β-La: calculated and measured properties

Volume: calculated: r2SCAN+D4 36.65 Å³/atom; PET-MAD-S 1.6 (machine-learned potential) 36.21 Å³/atom; r2SCAN+rVV10 35.8 Å³/atom; r2SCAN meta-GGA 36.92 Å³/atom; PET-OMAD-S (machine-learned potential) 33.76 Å³/atom; DFT-LDA 32.15 Å³/atom; r2SCAN+SOC 37.15 Å³/atom; vdW-DF2 40.53 Å³/atom; optB86b-vdW 35.14 Å³/atom; DFT (PBE) 36.8 Å³/atom; DFT (PBEsol) 33.8 Å³/atom; PET-OMat-S (machine-learned potential) 36.64 Å³/atom; WC 34.29 Å³/atom; CHGNet 0.3.0 (machine-learned potential) 37.73 Å³/atom | expt.: 37.13 Å³/atom (diffraction); 37.30 Å³/atom (diffraction); 37.03 Å³/atom (diffraction)